Computed values

| crystal | space group | system | functional | remark | result | experimental value |
|---|---|---|---|---|---|---|
| Hf6C2B | P-31c, #163 | - | DFT (PBEsol) | - | volume 16.5 Å³/atom | - |
| ferroelectric lithium metatantalate | R3c, #161 | uniaxial strain ∥ [1-100]: +1% | hybrid DFT (HSE06) | - | volume 10.6 Å³/atom | unstrained LiTaO3 (R3c): volume 10.57 Å³/atom (293 K, diffraction) |
| Pt3Ni4Ge4 | P3m1, #156 | uniaxial strain ∥ [0001]: +1.6% | MACE-MPA-0 (machine-learned potential) | - | volume 14.5 Å³/atom | - |
| BaLa2Ir | R-3m, #166 | - | PET-OMat-S (machine-learned potential) | - | bulk modulus 19 GPa | - |
| Cd4HgZnSe6 | P3m1 | - | Stillinger-Weber (force field) | - | lowest optical phonon at the zone centre (negative if imaginary) 28.67 cm⁻¹ | - |
| ordered MoPtSe2.5Te1.5 | P3m1, #156 | - | rVV10 | - | density 7.865 g/cm³; mean distance to the nearest neighbour 2.647 Å; lattice constant a 3.728 Å; lattice constant c 23.85 Å; mean distance from the Mo site to its 6 nearest neighbours 2.716 Å | - |
| U2Pt2Sn | P4/mbm, #127 | sheared by +3% between the [100] and [001] axes | DFT (PBEsol) | - | magnetic moment 0.73 μB/atom | - |
| HfTi3CrC5 | R3m | - | PET-OMat-S (machine-learned potential) | - | formation energy -0.66 eV/atom | - |
| Sr4TiGeO8 | Cmmm, #65 | - | DFT (PBEsol) | doubtful | electron effective mass 1.55 m_e | - |
| ordered Ag4Al1.5Ga1.5 | Pm, #6 | Pm ordering, 67% unlike pairs | HSE12s | - | calculated band gap 0.00 eV | - |
| BeCu2GeS4 | I-4 | -1.5% biaxial strain in the (001) plane | DFT (r2SCAN) | - | onset of strong absorption (10 per μm) 2.026 eV; reflectance at 589 nm 33.70 %; refractive index at 589 nm 3.602; extinction coefficient at 589 nm 0.743; refractive index at 193 nm 2.311; extinction coefficient at 193 nm 1.376 | - |
| RbCdCO3F | P-6m2 | - | BLYP | - | formation energy -1.76 eV/atom | - |
| MgSbTe2Cl | C2/m, #12 | - | DFT (PBEsol) | - | volume 29.7 Å³/atom | - |
| strontium orthovanadate (Sr3V2O8) | R-3m, #166 | (0001)-plane biaxial strain: +3%, cell clamped out of plane | DFT (PBEsol) | doubtful | hole mass (harmonic mean over directions) 2.196 m_e | - |
| ZrCo2 | Fd-3m, #227 | - | OFR2 | - | density of states within about 0.2 eV of the Fermi level 1.232 states/eV per atom | - |
| LaNiO3 | Imma, #74 | (001)-plane biaxial strain: -4.5%, cell clamped out of plane | DFT (PBEsol) | - | density of states within about 0.2 eV of the Fermi level 0.276 states/eV per atom; energy relative to the unstrained cell 70.31 meV/atom; mean in-plane stress, positive in tension -25.39 GPa | - |
| Ni2InSn2 | P3m1, #156 | - | DFT-LDA | - | density of states within about 0.2 eV of the Fermi level 0.533 states/eV per atom | - |
| Rh4CuAl5 | P4/mmm, #123 | - | PET-OMat-S (machine-learned potential) | - | elastic constant C44 103.9 GPa; Poisson's ratio (Hill average) 0.291; longitudinal speed of sound in a polycrystal 6.096 km/s; transverse speed of sound in a polycrystal 3.309 km/s; elastic Debye temperature 461.8 K | - |
| BiVCl6 | R-3, #148 | - | LDA+U | - | magnetic moment 0.25 μB/atom | - |
| Ti3Pd4Si4 | Immm, #71 | - | MACE-MPA-0 (machine-learned potential) | - | shear modulus (Hill average) 63.43 GPa; Young's modulus (Hill average) 166.9 GPa; Poisson's ratio (Hill average) 0.315; longitudinal speed of sound in a polycrystal 5.871 km/s; transverse speed of sound in a polycrystal 3.050 km/s; elastic Debye temperature 411.2 K | - |
| ordered LiIn0.5Al0.5Se0.75S1.25 | P1, #1 | -0.5% (100) biaxial strain | DFT (PBEsol) | - | lattice constant a 6.764 Å; lattice constant b 6.731 Å; lattice constant c 8.058 Å; density 3.343 g/cm³; mean distance to the nearest neighbour 2.350 Å; shortest distance from Al to its first shell of neighbours 2.259 Å | - |
| Rb2NiCl5 | I4mm, #107 | - | mBJ | - | electron effective mass 3.94 m_e | - |
| HfTi2Pt | Ama2, #40 | - | MACE-MPA-0 (machine-learned potential) | - | formation energy -0.58 eV/atom | - |
| VNiSb | P63/mmc | - | rMS-RPBEl | - | density of states within about 0.4 eV of the Fermi level 0.805 states/eV per atom; spin polarisation near the Fermi level 14.38 %; largest spin moment on one atom 1.361 μB | - |